compound	symmetry	case	theory	result	measured
AlBN₂	#38	-	rev-vdW-DF2	cell parameter a 6.116 angstrom; cell parameter along the b axis 2.790 angstrom; cell parameter along the c axis 15.00 angstrom; ρ 2.562 g/cm³; mean nearest-neighbor separation 1.560 angstrom	-
In₃NPAs	#156	(0001) biaxial strain, ε = +4.5%	DFT (PBE)	cell parameter a 4.226 angstrom; cell parameter along the c axis 9.803 angstrom; ρ 5.086 g/cm³; mean nearest-neighbor separation 2.437 angstrom; shortest In–X distance (X in the first shell) 2.185 angstrom; longest In bond length in the first coordination shell 2.675 angstrom	-
lead hafnium niobium oxide Pb₂HfNbO₆	#123	(110) biaxial strain, ε = +2.4%	DFT (PBEsol)	cell parameter a 5.790 angstrom; cell parameter along the c axis 4.173 angstrom; ρ 9.287 g/cm³; mean nearest-neighbor separation 2.203 angstrom; shortest Hf–X distance (X in the first shell) 2.046 angstrom; longest Hf bond length in the first coordination shell 2.113 angstrom	-
ordered Sc₀.₂₅Ga₀.₂₅Al₀.₅N	#6	ε_[010] = +2.25%, uniaxial	DFT (PBEsol)	cell parameter a 5.066 angstrom; cell parameter along the b axis 3.295 angstrom; cell parameter along the c axis 5.593 angstrom; ρ 3.997 g/cm³; mean nearest-neighbor separation 1.920 angstrom; shortest Sc–X distance (X in the first shell) 2.028 angstrom	-
LaY	R3m	-	DFT (r2SCAN)	cell parameter a 3.704 angstrom; cell parameter along the c axis 53.34 angstrom; ρ 5.374 g/cm³; mean nearest-neighbor separation 3.614 angstrom; shortest La–X distance (X in the first shell) 3.632 angstrom; longest La bond length in the first coordination shell 3.770 angstrom	-
LuScSi₂O₇	#5	-	DFT (PBE)	cell parameter a 6.685 angstrom; cell parameter along the b axis 8.732 angstrom; cell parameter along the c axis 4.740 angstrom; ρ 4.767 g/cm³; mean nearest-neighbor separation 1.737 angstrom; interaxial angle β in the conventional cell 102.2 degrees	-
Pt2SSe3	P3m1	-	PBE+D3(BJ)	cell parameter a 3.724 angstrom; cell parameter along the c axis 9.542 angstrom; ρ 9.549 g/cm³; mean nearest-neighbor separation 2.489 angstrom; shortest Pt–X distance (X in the first shell) 2.444 angstrom; longest Pt bond length in the first coordination shell 2.515 angstrom	-
ε-Ag₃Sn	#59	ε_[001] = +1.6%, uniaxial	DFT (PBE)	cell parameter a 4.874 angstrom; cell parameter along the b axis 6.027 angstrom; cell parameter along the c axis 5.303 angstrom; ρ 9.431 g/cm³; mean nearest-neighbor separation 2.989 angstrom; shortest Sn–X distance (X in the first shell) 3.006 angstrom	Ag3Sn (Pmmn): a = 4.78, b = 5.968, c = 5.184 Å (diffraction, on the paper's own axes); unstrained Ag3Sn (Cu3Ti type (oP8), Pmmn): density = 9.93 g/cm³
ordered Sn₀.₅Si₀.₅	#216	(111) biaxial strain, ε = -1.5%	DFT (PBEsol)	cell parameter a 5.951 angstrom; ρ 4.628 g/cm³; mean nearest-neighbor separation 2.572 angstrom; shortest Sn–X distance (X in the first shell) 2.572 angstrom; longest Sn bond length in the first coordination shell 2.592 angstrom; perpendicular strain ε_⊥ along the (111) normal 0.736 %	-
ordered Sn₀.₃₇₅Si₀.₆₂₅	#160	-	DFT (PBE)	cell parameter a 4.186 angstrom; cell parameter along the c axis 41.05 angstrom; ρ 3.972 g/cm³; mean nearest-neighbor separation 2.476 angstrom	-
hcp Co	-	(0001) biaxial strain, ε = -2%	DFT (PBEsol)	cell parameter a 2.405 angstrom; cell parameter along the c axis 4.006 angstrom; ρ 9.752 g/cm³; mean nearest-neighbor separation 2.405 angstrom; shortest Co–X distance (X in the first shell) 2.405 angstrom; longest Co bond length in the first coordination shell 2.437 angstrom	unstrained Co (hcp, P63/mmc): a = 2.507, c = 4.07 Å (298 K, average of several determinations); unstrained Co (hexagonal, P63/mmc): density = 8.89 g/cm³ (293 K)
TaNb2TiCo8	P3m1	-	DFT (PBE)	cell parameter a 4.754 angstrom; cell parameter along the c axis 7.702 angstrom; ρ 9.762 g/cm³; mean nearest-neighbor separation 2.485 angstrom; shortest Ti–X distance (X in the first shell) 2.746 angstrom; longest Ti bond length in the first coordination shell 2.904 angstrom	-
GeC	#194	P63/mmc starting geometry	r2SCAN+D3(BJ)	cell parameter a 3.210 angstrom; cell parameter along the c axis 7.983 angstrom; ρ 3.946 g/cm³; mean nearest-neighbor separation 1.853 angstrom; shortest interatomic distance involving Ge 1.853 angstrom	-
AgCuAl	Imm2	at 3 GPa	DFT (PBEsol)	cell parameter a 3.000 angstrom; cell parameter along the b axis 3.213 angstrom; cell parameter along the c axis 8.604 angstrom; ρ 7.945 g/cm³; mean nearest-neighbor separation 2.575 angstrom; shortest Ag–X distance (X in the first shell) 2.675 angstrom	-
ordered Sn₀.₅Si₀.₅O₂	#5	ε_[010] = +1.5%, uniaxial	DFT (PBEsol)	cell parameter a 5.231 angstrom; cell parameter along the b axis 9.450 angstrom; cell parameter along the c axis 8.843 angstrom; ρ 3.203 g/cm³; mean nearest-neighbor separation 1.700 angstrom; shortest Sn–X distance (X in the first shell) 1.917 angstrom	-
SnReS₂Se₂	#156	-	PBE+D3(BJ)	cell parameter a 3.487 angstrom; cell parameter along the c axis 11.90 angstrom; ρ 6.983 g/cm³; mean nearest-neighbor separation 2.545 angstrom	-
strontium titanium oxide SrTiO₃	#160	-	DFT (PBEsol)	cell parameter a 5.511 angstrom; cell parameter along the c axis 6.755 angstrom; ρ 5.144 g/cm³; mean nearest-neighbor separation 2.069 angstrom	SrTiO3 (Pm-3m): density = 5110 kg/m³ (298 K)
ScMo4Cr2O17	P-3m1	-	PBE+U	cell parameter a 5.645 angstrom; cell parameter along the c axis 12.19 angstrom	-
Gd3Ni4Si2P2	Immm	-	PBE+U	cell parameter a 3.946 angstrom; cell parameter along the b axis 3.969 angstrom; cell parameter along the c axis 23.08 angstrom	-
zirconium sulfide ZrS₂	#225	-	DFT (PBEsol)	cell parameter a 6.183 angstrom; ρ 4.365 g/cm³; mean nearest-neighbor separation 2.677 angstrom	ZrS2 (phase not stated): density = 3.87 g/cm³ (hexagonal)
tantalum niobium tungsten carbide Ta₂NbWC₄	#187	(0001) biaxial strain, ε = -3%	DFT (r2SCAN)	cell parameter a 2.923 angstrom; cell parameter along the c axis 11.59 angstrom; ρ 13.30 g/cm³; mean nearest-neighbor separation 2.204 angstrom; shortest C–X distance (X in the first shell) 2.180 angstrom; longest C bond length in the first coordination shell 2.265 angstrom	-
ordered Ge₀.₈₇₅Si₀.₁₂₅	#156	-	DFT (PBE)	cell parameter a 4.039 angstrom; cell parameter along the c axis 13.27 angstrom; ρ 4.752 g/cm³; mean nearest-neighbor separation 2.471 angstrom	-
intermetallic PtCu₅Sn₆	#12	-	DFT (PBEsol)	cell parameter a 12.43 angstrom; cell parameter along the b axis 4.119 angstrom; cell parameter along the c axis 8.719 angstrom; ρ 9.117 g/cm³; mean nearest-neighbor separation 2.582 angstrom; interaxial angle β in the conventional cell 90.42 degrees	-
ordered In₀.₅Ga₀.₅N	#8	ε_[010] = +1.5%, uniaxial	DFT (PBE)	cell parameter a 12.54 angstrom; cell parameter along the b axis 3.437 angstrom; cell parameter along the c axis 8.018 angstrom; ρ 6.345 g/cm³; mean nearest-neighbor separation 2.022 angstrom; shortest Ga–X distance (X in the first shell) 1.960 angstrom	-